Calculated properties

| Crystal | Space group | System | Functional | Remark | Result | experiment |
|---|---|---|---|---|---|---|
| Cs₃Ag₂Br | P4/mmm, #123 | - | DFT-LDA | - | mean atomic volume 36 A^3/atom | - |
| Pt₂Cu₃Ag₃ | Fmmm, #69 | - | HSE12 | - | calculated VBM–CBM gap 0.0 eV | - |
| KHgBiBr₃Cl₃ | P1, #1 | - | MACE-MPA-0 (machine-learned potential) | without LO-TO splitting | highest phonon wavenumber at q = 0 (without LO–TO splitting) 237 cm-1 | - |
| MnIrCoGe | F4̄3m, #216 | - | PET-OMat-S (machine-learned potential) | - | mean atomic volume 13 A^3/atom | - |
| NiAs-type CrTe | - | - | MACE-MPA-0 (machine-learned potential) | - | mean atomic volume 23 A^3/atom | volume = 21.31 Å³/atom (diffraction) |
| MgSc₂GeO₆ | R3, #146 | - | r2SCAN+D3(BJ)-ATM | - | orientationally averaged electronic relative permittivity εr,∞ 3.983; zero-frequency electronic refractive index (directional average) 1.996; double refraction (ne − no) -0.052 | - |
| ZrTiS4 | P-1 | - | B3PW91 | doubtful: it includes the strain energy of another functional's geometry | formation energy referenced to the P21/c phases of TiS₂ and ZrS₂ 17.20 meV/atom | - |
| Na2PbSnCl6 | R3 | -3% uniaxial strain along [0001] | r²SCAN | - | lowest optical phonon frequency at Γ (imaginary shown as negative) 53.11 cm-1; orientationally averaged electronic relative permittivity εr,∞ 3.389; zero-frequency electronic refractive index (directional average) 1.841; double refraction (ne − no) -0.020 | - |
| Cd2Ta2O7 | Fd-3m | - | PET-OMAD-S+D3(BJ) (machine-learned potential) | - | mean atomic volume 13 A^3/atom | volume = 12.71 Å³/atom (diffraction) |
| TlPbTeI | R3m | - | r²SCAN | - | formation energy from the elements -0.7 eV atom⁻¹ | - |
| ordered CdGeP₀.₅Sb₀.₅As | C2, #5 | - | GGA-PBEsol | - | Voigt–Reuss–Hill shear modulus 27.49 GPa; polycrystalline Young's modulus (Hill) 71.45 GPa; maximum zone-centre vibrational frequency of the computational cell 346.5 cm-1; ν_VRH 0.299; vL (polycrystal) 4.195 km s⁻¹; shear sound speed (polycrystalline) 2.244 km s⁻¹ | - |
| Al₃As₂P | Imm2, #44 | - | GGA-PBEsol | - | formation energy from the elements -0.5 eV atom⁻¹ | - |
| Mg2Zn3O5 | I-4m2 | - | GGA-PBEsol | - | static k value 8 | - |
| 15R-SiC | R3m, #160 | external pressure of 15 GPa | GFN1-xTB (tight binding) | - | calculated smallest valence-to-conduction band gap at the same k-point 3.136 eV | SiC (3C, F-43m) at ambient pressure: smallest direct gap = 6.0 eV (298 K) |
| LaPtO₄ | P1̄, #2 | in the unit cell of LaNiO₄ | r²SCAN | doubtful: the cells may be in different spin or electronic states, so their differences needn't come from the stated change; without LO-TO splitting | highest phonon wavenumber at q = 0 (without LO–TO splitting) 773 cm-1 | - |
| CsLi₂As | R3̄m, #166 | - | GGA-PBEsol | - | mean atomic volume 27 A^3/atom | - |
| InHBr₂ | P6₃/mmc, #194 | - | HSE06+D3 | without LO-TO splitting | highest phonon wavenumber at q = 0 (without LO–TO splitting) 950 cm-1 | - |
| cotunnite HfO2 | Pnma | - | HSE | - | calculated smallest valence-to-conduction band gap at the same k-point 4.979 eV | HfO2 (monoclinic, P21/c): smallest direct gap = 5.61 eV (powder, 300 K, diffuse reflectance) |
| Na2TlBiIBr5 | P1 | - | PET-OMat-S (machine-learned potential) | - | Voigt–Reuss–Hill shear modulus 4.70 GPa; polycrystalline Young's modulus (Hill) 12.66 GPa; maximum zone-centre vibrational frequency of the computational cell 147.4 cm-1; formation energy referenced to the R3 phases of Na₂TlBiI₆ and Na₂TlBiBr₆ 5.425 meV/atom; ν_VRH 0.347; vL (polycrystal) 2.130 km s⁻¹ | - |
| Hf₂Si | I4/mcm, #140 | uniaxially strained by +2% along [110] | rev-vdW-DF2 | - | mean atomic volume 19 A^3/atom | - |
| CdZn2In2O6 | R3m | +3% biaxial strain in the (11-20) plane, other dimensions held | r²SCAN | - | lowest optical phonon frequency at Γ (imaginary shown as negative) 46.48 cm-1 | - |
| Cd₂RuZn₃ | R3̄m, #166 | - | vdW-DF-cx | - | calculated VBM–CBM gap 0.0 eV | - |
| ScNiCoIn | F4̄3m, #216 | - | r²SCAN | - | mean density of states in a window of roughly ±0.2 eV centred on EF 0.343 states/eV per atom; Fermi velocity averaged over the Fermi surface 5.405 10⁵ m/s; spin polarization P close to the Fermi level 42.13 %; maximum spin magnetic moment on a single atom 1.398 μ_B | - |
| In₂AuAg | Fm3̄m, #225 | - | GGA-PBEsol | - | mean atomic volume 20 A^3/atom | - |